Calculated properties

Compound	Space group	System	observed	Theory	Result
Ca2Zn4Ga3Si	P-4m2	-	-	DFT-r2SCAN	lattice parameter a 4.170 Å; unit-cell parameter c 10.70 Å
PdBaTe	P6_3/mmc, #194	-	-	DFT-r2SCAN	lattice parameter a 4.726 Å; unit-cell parameter c 9.123 Å
ZnCu4Hf	F-43m, #216	-	-	DFT-r2SCAN	lattice parameter a 6.846 Å
silver tetrathiophosphate (Ag3PS4)	Pmn2_1, #31	iodine-on-sulfur substitution (site 2 of 3), 1 in 16	-	DFT-r2SCAN	lattice parameter a 7.675 Å; lattice parameter b 6.833 Å; unit-cell parameter c 6.724 Å; average distance from the impurity site to its closest neighbour 2.829 Å; relative change in volume per atom 2.628 %
Co4Ru2WTa	P4mm, #99	-	-	DFT-r2SCAN	lattice parameter a 3.693 Å; unit-cell parameter c 7.335 Å; ρ 13.32 g cm⁻³; average nearest-neighbor distance 2.549 Å; average distance between Ta and its 12 nearest neighbours 2.626 Å
ZnNi4U	F-43m, #216	-	a = 6.813 Å (powder, X-ray diffraction)	DFT-r2SCAN	lattice parameter a 6.792 Å
Zn2RuZr3	P-3m1, #164	gold-on-zinc substitution, 1 in 12	-	DFT-r2SCAN	lattice parameter a 4.662 Å; unit-cell parameter c 5.780 Å; average bond length at the dopant site (14 nearest neighbors) 3.085 Å; relative change in volume per atom 0.589 %
Hg3CdS2Te2	R3m, #160	arsenic-on-sulfur substitution (site 2 of 2), 25% As	-	DFT-r2SCAN	lattice parameter a 4.402 Å; unit-cell parameter c 44.07 Å; average bond length at the dopant site (4 nearest neighbors) 2.615 Å; relative change in volume per atom 0.928 %